DFT (r2SCAN) run on orthorhombic CrV (space group Cmmm, #65) finished: atomic volume = 12.1 Å^3/atom
hybrid DFT (HSE06) run on orthorhombic Sc2YN3 (space group Cmcm, #63) finished: atomic volume = 14.5 Å^3/atom
DFT (PBEsol) run on monoclinic CuI2Br (space group P2_1/m, #11) finished: atomic volume = 30.9 Å^3/atom
PET-MAD-S 1.6 (machine-learned potential) run on rhombohedral CaSr3Ba4Te8 (space group R-3m, #166) finished: atomic volume = 39.8 Å^3/atom
DFT (PBEsol) run on hexagonal Sn2In3RhSc3 (space group P-62m, #189) finished: atomic volume = 21.3 Å^3/atom
DFT (PBEsol) run on cubic IrCr3 (space group Pm-3n, #223) finished: atomic volume = 12.1 Å^3/atom [experiment: volume 12.71 Å³/atom (diffraction)]
r2SCAN+SOC run on trigonal SnInPd4Ca2 (space group P-3m1, #164) finished: atomic volume = 20.6 Å^3/atom
hybrid DFT (HSE06) run on trigonal Fr3HF2 (space group P-3m1, #164) finished: atomic volume = 31.4 Å^3/atom
SevenNet-0 (machine-learned potential) run on NiSbTe (space group P213) finished: atomic volume = 21.5 Å^3/atom
DFT (PBEsol) run on tetragonal Pd3NiPt4Ge4 (space group I-42m, #121) finished: atomic volume = 14.8 Å^3/atom
r2SCAN+rVV10 run on Si2GeSn (space group P2/m) finished: atomic volume = 24.0 Å^3/atom
rev-vdW-DF2 run on orthorhombic SnPb5Se6 (space group Amm2, #38) finished: atomic volume = 28.4 Å^3/atom
rSCAN run on β-molybdenum disilicide (space group P6_222, #180) finished: atomic volume = 13.3 Å^3/atom [experiment: MoSi2 (I4/mmm): volume 13.42 Å³/atom (diffraction)]
DFT (r2SCAN) run on monoclinic Au2AgK3As2 (space group C2/m, #12) finished: atomic volume = 27.6 Å^3/atom
PET-OMAD-S (machine-learned potential) run on LiSbO3 (space group R-3c) finished: atomic volume = 10.5 Å^3/atom [experiment: LiSbO3 (Pnna): volume 10.78 Å³/atom (diffraction)]
MACE-MPA-0 (machine-learned potential) run on tetragonal SnHg2Rb2I4 (space group I4/mmm, #139) finished: atomic volume = 43.1 Å^3/atom